DFT results

Formula, Symmetry, Case, experimental value, Theory, Remark, Result
Ag2AsPN4, I-4, -, -, r²SCAN, -, volume 11.9 Å³/atom
YPt2Pd, Cmmm, -, -, r2SCAN+SOC, -, density of states within about 0.4 eV of the Fermi level 0.656 states/eV per atom
MgCu2SiSe4, I-42m, -, "MgCu2SiSe4 (Pmn21): volume 21.98 Å³/atom (293 K, diffraction)", PBEsol, -, volume 21.6 Å³/atom
Mg3Sc3Au2, P-62m, -, -, r²SCAN, -, volume 21.5 Å³/atom
Cs4TlI4Cl, I4, -0.8% uniaxial strain along [100], -, r²SCAN, without LO-TO splitting, highest zone-center phonon frequency 107 cm-1
Zr2Mo2C3, R-3m, -, -, PET-OMat-S (machine-learned potential), -, formation energy -0.55 eV/atom
CdGdNiGe2, F222, -, -, HSE06, -, volume 18.6 Å³/atom
Hf2GaGe3, R-3m, -, -, optB88-vdW, -, density of states within about 0.2 eV of the Fermi level 0.692 states/eV per atom
NaLi2BiI6, R3, -, -, r²SCAN, doubtful, mean electron effective mass 2.35 m_e
orthorhombic PtSi, Pnma, [001] axis strained uniaxially by -2%, unstrained PtSi (Pnma): volume 14.79 Å³/atom (diffraction), MACE-MPA-0 (machine-learned potential), -, volume 15.1 Å³/atom
Sr2YS3, P-3m1, -, -, HSE06, -, computed band gap 0.00 eV
Ag7Sn, Fm-3m, -, -, LDA, -, volume 16.7 Å³/atom